First-principles data

compound	space group	case	method	result	experimental value
orthorhombic KSn$_2$I$_4$Br	Cmcm	(110)-oriented surface	r2SCAN	surface energy 0.1 J/m²	-
hexagonal YInO$_3$	P6$_3$cm	-	r2SCAN	shear modulus 64 GPa; Young's modulus 170 GPa	-
orthorhombic LiMgMnIn$_{12}$Al$_2$As$_{16}$	Fmm2	-	r2SCAN+rVV10	bulk modulus 60 GPa	-
trigonal CsNO$_2$	P3$_1$21	-	HSE06	computed band gap 4.5 eV	-
CsVO3	Pbcm	-	r2SCAN+rVV10	volume 19 Å³ per atom	volume 19.11 Å³/atom (diffraction)
monoclinic Ti$_7$Cl$_{16}$	P2$_1$/c	-	r2SCAN+U	volume 24 Å³ per atom	Ti7Cl16 (Pnnm): volume 21.57 Å³/atom (diffraction)
orthorhombic BaZnS$_2$	Pnma	-	r2SCAN+rVV10	volume 24 Å³ per atom	-
cubic Ba$_4$Sc$_3$TcO$_{12}$	Im-3m	-	r2SCAN	magnetic moment 0.0 μB per atom	-
cubic K$_2$MgCl$_4$	Fd-3m	(210)-oriented surface	r2SCAN+rVV10	surface energy 0.3 J/m²	-
kyanite-type Al$_2$GeO$_5$	P-1	-	HSE06	computed least direct gap 6.16 eV; computed band gap with spin-orbit coupling 6.08 eV; density 4.43 g/cm³; energy above competing phases -17 meV/atom	-
triclinic ZnFe$_2$(SeO$_4$)$_4$	P-1	-	r2SCAN+U	shear modulus 14 GPa; Young's modulus 36 GPa	-
orthorhombic KAgMo$_3$O$_{10}$	Pnma	-	a learned potential, on slabs that it relaxed and DFT didn't	mean surface energy of the equilibrium shape, from slabs that a learned potential relaxed and DFT didn't 0.34 J/m²; share of the equilibrium shape on its main form of face, from slabs that a learned potential relaxed and DFT didn't 54 %; flatness of the equilibrium shape, from slabs that a learned potential relaxed and DFT didn't 1.08; elongation of the equilibrium shape, from slabs that a learned potential relaxed and DFT didn't 1.82; sphericity of the equilibrium shape, from slabs that a learned potential relaxed and DFT didn't 0.87	-
monoclinic SbP$_9$	P2$_1$/m	-	r2SCAN+rVV10	magnetic moment 0.0 μB per atom	-
trigonal Tl$_2$Ga$_4$O$_9$	P3c1	-	r2SCAN	shear modulus 75 GPa; Young's modulus 197 GPa	-
orthorhombic MgCd$_2$ZnO$_4$	Imma	-	HSE06	computed least direct gap 1.94 eV; computed band gap with spin-orbit coupling 1.93 eV; density 6.98 g/cm³; energy above competing phases 85 meV/atom	-
orthorhombic V$_3$Ge$_2$Si$_4$	C222	H interstitial (H$_{\mathrm{i}}$)	r2SCAN	binding energy of one added H atom -0.89 eV; volume that one added H atom takes up 3.1 Å³; change of the cell's net moment with one H atom added 0.02 μB	-
triclinic Se$_5$S	P1	-	r2SCAN+rVV10	volume 27 Å³ per atom	-
monoclinic La$_3$Ga$_5$NbO$_{14}$	C2	-	r2SCAN	density 5.90 g/cm³; energy above competing phases 47 meV/atom; cohesive energy 5.88 eV/atom	-
monoclinic Bi$_3$Sb$_2$Br$_2$F$_{13}$	Cc	-	r2SCAN+D4	bulk modulus 25 GPa	-
LiAuF6	R-3	-	r2SCAN+rVV10	volume 12 Å³ per atom	-
Nb3S5	P42/n	(001) surface	r2SCAN	surface energy 0.4 J/m²	-
tetragonal Ni$_2$GaSi$_3$	P-4m2	(100)-oriented surface, no spin	r2SCAN	surface energy 1.5 J/m²	-
tetragonal TiV$_4$MnRu$_2$	P4/mmm	(201)-oriented surface	r2SCAN	surface energy 2.9 J/m²	-
tetragonal CoB	I4$_1$/amd	-	r2SCAN	shear modulus 162 GPa; Young's modulus 415 GPa	-